LuYO3 (P-3m1), (11-20) facet, 5.4 Å slab by PBE => ⟨dNN⟩ 2.161 angstrom, geometric slab thickness excluding atomic radii 3.952 angstrom, shortest interatomic distance 2.042 angstrom
NaCl-type rubidium hydride, (110) facet, 16.8 Å slab by optB86b-vdW => valence band maximum below the vacuum level 3.3 eV
ordered In0.5Ga0.5P0.25As0.5Sb0.25 (Pmm2) by PBEsol => density 5.343 g/cc, ⟨dNN⟩ 2.503 angstrom, a-axis lattice constant 4.188 angstrom, cell parameter along the b axis 8.393 angstrom, c-axis length 5.939 angstrom, mean separation ⟨d⟩ between indium and its 4 closest neighbors 2.638 angstrom
MgZn3O4 (P3m1), (11-20) surface, 4.9 Å film by HSE06@PBE => computed direct gap Eg,dir 3.586 eV; vs measured: MgZn3O4 (alloy, P63mc): band gap = 3.83 eV (film, optical absorption)
TaHfC2 (P4/mmm), (110) facet, 4.5 Å slab by LDA => DOS near EF (about ±0.2 eV) 0.282 states/eV per atom
rhombohedral tungsten disulfide, isolated sheet, 2 ML by HSE06@PBE (remark: doubtful) => valence band maximum below the vacuum level 5.4 eV; vs measured: WS2 (R3m): ionisation energy = 5.74 eV (film, 1 layer)
AgInTe2 (I-42d), (110) surface, 9.1 Å film by r²SCAN => valence band maximum below the vacuum level 5.4 eV
AgPdRb2F6 (I4/mmm), neutral V_F, supercell of 30 atoms by r²SCAN (remark: doubtful: this method may have relaxed the cell to another structure than the given one) => DOS near EF (about ±0.4 eV) 0.205 states/eV per atom
ordered Hf0.25Ti0.75O2 (C222) by PBEsol => a-axis lattice constant 5.400 angstrom, cell parameter along the b axis 9.845 angstrom, c-axis length 5.407 angstrom
antimony, (11-20)-oriented slab, ~9 Å thick by PBE => work function 4.3 eV
In2Ga2Se3Te (P3m1), Mn substituting for In (site 1 of 2), 1 in 8 by PW91 => computed energy of the lowest unoccupied state relative to the highest occupied state 0.000 eV
Sn2GeTe2Se4, isolated sheet by PBE => DOS near EF (about ±0.4 eV) 0.324 states/eV per atom, ΔE_mix vs. isostructural 2D Sn2GeSe6 and 2D Sn2GeTe6 9.082 meV per atom
NiHfSi2 (Pmn21), (100) facet, 3.8 Å slab by PBE (remark: doubtful: it includes the strain energy of another functional's geometry) => surface energy σ 1.4 J/m²
ordered BaHf0.25Ti0.25Zr0.5O3 (I4/mmm) by MACE-MPA-0 (machine-learned potential) => B0 156 GPa
SnInK (F-43m) by PBE+D3 => DOS near EF (about ±0.4 eV) 0.169 states/eV per atom
Cu2BaAs2 (I4/mmm) by MS2 => DOS near EF (about ±0.2 eV) 0.461 states/eV per atom
dicopper antimonide (P4/nmm), (001) facet, 6.2 Å slab by WC (remark: doubtful: it includes the strain energy of another functional's geometry) => surface energy σ 0.6 J/m²
Zn3S2Se (P3m1), (11-20) facet, 3.9 Å slab by PET-OMat-S (machine-learned potential) => surface energy σ 0.3 J/m²
Ga2AlAsSb2 (Imm2), (100) surface, 4.3 Å film by r²SCAN => computed energy band gap 1.1 eV
Li12Cl9IBr2 (C2/m) by MACE-MPA-0 (machine-learned potential) => Hill shear modulus 17.22 GPa, VRH-averaged elastic modulus E 43.48 GPa, highest Γ-point phonon frequency of the simulation cell 410.5 cm-1, enthalpy of mixing ΔH_mix from the R-3m end members Li4Cl3Br and Li4Cl3I 0.046 meV per atom
NbHfO4 (Pc) by PBE => formation energy -3.0 eV atom⁻¹
Ni8SnGeSi6 (Amm2) by MACE-MPA-0 (machine-learned potential) (remark: doubtful: it relaxed to a cell whose proportions differ from the given one's by over 8%) => aggregate shear-wave velocity VS 2.859 km/s, Debye temperature ΘD from the average sound velocity 413.1 K
ordered In0.5Al0.5N (Pna21), (010) facet, 13.3 Å slab by r²SCAN => valence band maximum below the vacuum level 5.8 eV
Fe2CsSiAs (I4mm), (100) facet, 5.5 Å slab by PBEsol => surface energy σ 0.9 J/m²